Computed values

Cd2YAsO6 (R3, #146); r²SCAN; V/N 12.1 Å³ per atom
CuIrLaCa (Amm2, #38); PET-MAD-S 1.6 (machine-learned potential); V/N 23.4 Å³ per atom
CdSrAsI (R-3m, #166), +1% biaxial strain in the (0001) plane; rVV10; V/N 33.5 Å³ per atom
B19 IrMo, +2% biaxial strain in the (001) plane; HSEsol+SOC; V/N 14.7 Å³ per atom; vs measured: unstrained IrMo (Pmma): volume 14.64 Å³/atom (diffraction)
TiW5N6 (P3m1, #156); AM05; V/N 11.5 Å³ per atom
Mg2CaNP (P4/mmm, #123); HSE; V/N 16.5 Å³ per atom
post-perovskite magnesium metagermanate, +1.5% uniaxial strain along [010]; PET-OMat-S (machine-learned potential); V/N 9.6 Å³ per atom; vs measured: unstrained MgGeO3 (C2/c): volume 10.88 Å³/atom (293 K, diffraction)
Zn2RuHf3 (P4/mmm, #123); TM; V/N 17.0 Å³ per atom